Simulation summary

formula  symmetry  system  method  remark  formation energy [eV/atom]  lab value
SbVSe4  P2/m  -  PBE+D3(BJ)  -  -0.39  -
Ga2AlN3  Imm2, #44  -  r²SCAN  -  -0.97  -
GaIn2P3  Cmc2_1, #36  -  LDA  -  -0.28  -
MoTe4Br  P-1, #2  -  GGA-PBE  doubtful: it includes the strain energy of another functional's geometry  -0.28  -
BiSbI6  R3, #146  free-standing 2D crystal, 1-layer  PBE+D3  doubtful: it includes the strain energy of another functional's geometry  -0.64  -
CoScTeSe  P3m1, #156  -  LDA  -  -0.85  -
ordered Hf0.5Ti0.5O2  Pmmm, #47  -  GGA-PBE  doubtful: it includes the strain energy of another functional's geometry  -3.16  HfTiO4 (orthorhombic alpha-PbO2 type, disordered, Pbcn): formation enthalpy -2034 kJ/mol (powder, 298 K, oxide-melt solution calorimetry with tabulated oxide enthalpies)
Sr2HfGeO6  Fm-3m  -  MACE-MPA-0 (machine-learned potential)  -  -2.99  -